DFT results

* Cu2F14MnTi2 (space group Cm): PBE+U largest spin moment on one atom 4.670 μB
* Mn2O4Zn (space group I4_1/a): r2SCAN meta-GGA (remark: not the ground state) largest spin moment on one atom 3.732 μB
* Mn3SnSeO8 (space group Fdd2): r2SCAN meta-GGA largest spin moment on one atom 3.690 μB
* Cs2NiO2 (space group I4/mmm): DFT (PBE) largest spin moment on one atom 1.249 μB
* Fe3Mg8Sn (space group P6_3cm): DFT (PBE) largest spin moment on one atom 2.330 μB
* MnPS3 (space group C2/m): r²SCAN+rVV10 largest spin moment on one atom 4.375 μB [measured: ordered moment = 4.43 μB (monoclinic layered, antiferromagnetic, for Mn, neutron powder diffraction)]
* rutile MoO2 (space group P4_2/mnm): DFT (PBE) (remark: doubtful) largest spin moment on one atom 1.145 μB
* FeK3O17Ti7 (space group Cm): PBE+U largest spin moment on one atom 4.300 μB